RuRh$_{2}$Pd(11-20) surface (No. 166), 9.4-Å-thick slab
functional: MACE-MPA-0 (machine-learned potential)
surface formation energy: 2.35 J/m^2

Mn$_{2}$Ta$_{2}$O$_{7}$(010) surface (No. 12), 8.9-Å-thick slab
functional: PBEsol+DMFT
remark: not the ground state
maximum dynamically screened moment of a d shell in the paramagnetic state: 4.852 μB
largest instantaneous d-electron local moment: 4.867 μB

ScV2B6 (P6/mmm), Nb substituting for V, 1 in 12
functional: r²SCAN+rVV10
density of states within about 0.4 eV of the Fermi energy: 0.304 states/eV per atom

Mg$_{2}$HgSe$_{3}$ (No. 9)
functional: LDA
reciprocal of the direction-averaged inverse hole effective mass: 0.330 mₑ

ordered Hf$_{0.75}$Ti$_{0.25}$S$_{0.5}$Se$_{1.5}$ (No. 156), Sb$_{\mathrm{Se}}$ defect (site 4 of 6), substitution level 1/18
functional: HSE06+D3(BJ)
substitutional energy: 2.92 eV

Sc$_{12}$FeAl$_{3}$ (No. 123), Fe$_{\mathrm{Sc}}^{0}$ defect (site 2 of 5), 32-atom cell, chemical potentials of the pure elements
functional: PBEsol
energy of formation: 0.71 eV

InTe (No. 166), free-standing 2D crystal, 1-layer slab
functional: rVV10
ionisation energy: 5.54 eV

NaGaSi (No. 194)
functional: r²SCAN+D3(BJ)
reciprocal of the direction-averaged inverse hole effective mass: 0.200 mₑ

Mn$_{2}$B (No. 140), O$_{\mathrm{B}}$ defect, dopant: O, 25%
functional: r²SCAN-L
density of states within about 0.4 eV of the Fermi energy: 1.030 states/eV per atom

ordered Cd$_{0.75}$Hg$_{0.25}$Se (No. 6), P$_{\mathrm{Se}}$ defect (site 3 of 4), dopant: P, 25%
functional: r2SCAN
a-axis lattice constant: 7.094 angstrom
cell length b: 4.222 angstrom
c: 7.452 angstrom
mean distance between the dopant and its 4 nearest neighbours: 2.515 angstrom
change in average atomic volume: -3.949 %

FeCo$_{3}$ (No. 129)
functional: r2SCAN
a-axis lattice constant: 2.813 angstrom
c: 11.30 angstrom

TiPtSO$_{3}$ (No. 8)
functional: SevenNet-0 (machine-learned potential)
remark: doubtful: the cell and its end members may not have kept one structure
ΔH$_{mix}$ relative to TiPtO$_{4}$ (I41md) and TiPtS$_{4}$ (I41md): 73.63 meV/atom

CrIr$_{3}$(001) surface (No. 59), 9.3-Å-thick slab
functional: TM
E$_{vac}$ − E$_{F}$: 5.24 eV

ZrSe2 (C2/m)
functional: vdW-DF3-opt2
formation energy: -1.29 eV atom⁻¹

RhPt$_{2}$Cu$_{8}$ (No. 12)
functional: PBEsol
Θ$_{D}$ (elastic): 323.6 K

Ge8S3Se3Te2 (Cm)
functional: r²SCAN+rVV10
CBM effective mass: 0.25 mₑ

PdSeS (No. 156)
functional: rMS-RPBEl
calculated bandgap energy: 0.00 eV
experiment: PdSeS (alloy, Pbca): band gap = 0.65 eV

Y$_{3}$Pd$_{2}$Al$_{7}$ (No. 166), Si$_{\mathrm{Al}}$ defect (6-fold site), dopant: Si, 14.3%
functional: r2SCAN
a-axis lattice constant: 5.440 angstrom
c: 25.84 angstrom
mean distance between the dopant and its 6 nearest neighbours: 2.756 angstrom
change in average atomic volume: -2.165 %

ScFe$_{4}$P$_{2}$(001) surface (No. 136), 3.5-Å-thick slab
functional: HSE06
remark: doubtful: it includes the strain energy of another functional's geometry
surface formation energy: 1.41 J/m^2

Au$_{5}$Ag$_{4}$In$_{2}$ (No. 55)
functional: r²SCAN+D3(BJ)
density of states within about 0.4 eV of the Fermi energy: 0.272 states/eV per atom

Cm$_{3}$CdO$_{4}$ (No. 221)
functional: LDA+U+SOC
remark: not the ground state; doubtful: it includes the strain energy of another functional's geometry
enthalpy of mixing ΔH$_{mix}$ from the Fm-3m end members CmO and CdO: -12.10 meV/atom

TaSn2 (Fddd), (100) surface, 5.6 Å film
functional: HSE06
remark: doubtful: it includes the strain energy of another functional's geometry
surface formation energy: 1.14 J/m^2

2H-TaSe$_{2}$ (No. 194), Sr$_{\mathrm{Ta}}$ defect, substitution level 1/8
functional: PET-MAD-S 1.6 (machine-learned potential)
remark: doubtful: it includes the strain energy of another functional's geometry
substitutional energy: 1.30 eV

rock-salt CdS (No. 225), vanadium at the cadmium position, dopant: V, 12.5%
functional: HSE06
remark: doubtful
calculated largest gap near E$_{F}$: 0.812 eV
experiment: undoped CdS (wurtzite, P63mc): band gap = 2.5 eV

Cr$_{3}$Rh$_{4}$(100) surface (No. 139), 3.9-Å-thick slab
functional: r2SCAN
density of states within about 0.2 eV of the Fermi energy: 1.429 states/eV per atom

SnGe2Si7 (Imm2), neutral Si-on-Sn antisite, 50-atom cell, from the pure elements
functional: r²SCAN+SOC
remark: doubtful: it includes the strain energy of another functional's geometry
energy of formation: -0.44 eV

YScPd$_{2}$(110) surface (No. 123), 9.5-Å-thick slab
functional: HSE06
remark: doubtful
density of states within about 0.2 eV of the Fermi energy: 0.452 states/eV per atom

RbKZnGe (No. 38), Ba$_{\mathrm{K}}$ defect, substitution level 1/8
functional: PBEsol
calculated largest gap near E$_{F}$: 0.313 eV
calculated ε(lowest unoccupied) − ε(highest occupied): 0.000 eV

CaY$_{2}$Te$_{3}$, thin film exposing the (010) face, approximately 9 Å thick, with Pb on the outermost Ca sites
functional: r2SCAN
calculated bandgap energy: 0.00 eV

θ-MnN, vanadium at the manganese position, substitution level 1/16
functional: r2SCAN
density of states within about 0.4 eV of the Fermi energy: 0.331 states/eV per atom
spin polarisation near the Fermi level: -7.42 %
largest single-site spin moment (m$_{max}$): 3.506 μB

YZn$_{4}$Ga$_{2}$(110) surface (No. 65), 7.7-Å-thick slab
functional: LDA
density of states within about 0.2 eV of the Fermi energy: 0.354 states/eV per atom

La4YSe5 (I4/m), (001) surface, 6.0 Å film
functional: HSE06
calculated bandgap energy: 0.00 eV